Simulation summary

crystal & symmetry & functional & atomic volume [Å³ per atom] & measured \\
\hline
monoclinic In$_7$GaS$_8$ & Cm & PET-OMat-S+D3(BJ) (machine-learned potential) & 25 & - \\
cubic BAs & - & MACE-MPA-0+D3(BJ) (machine-learned potential) & 14 & volume 13.63 Å³/atom (diffraction) \\
K3Sb2 & C2/c & r²SCAN & 39 & - \\
orthorhombic PbSrHfS$_4$ & Cmmm & PET-OMat-S (machine-learned potential) & 26 & - \\
orthorhombic Nb$_5$Mo & Cmmm & GGA-PBEsol & 17 & - \\
rhombohedral CsRb$_2$Ag$_3$As$_2$ & R$\bar{3}$m & GGA-PBEsol & 30 & - \\
Ta3Cd2 & I4/mmm & r²SCAN & 19 & - \\
tetragonal Ag$_{12}$SnGeS$_2$O$_{16}$ & I$\bar{4}$m2 & r²SCAN & 14 & - \\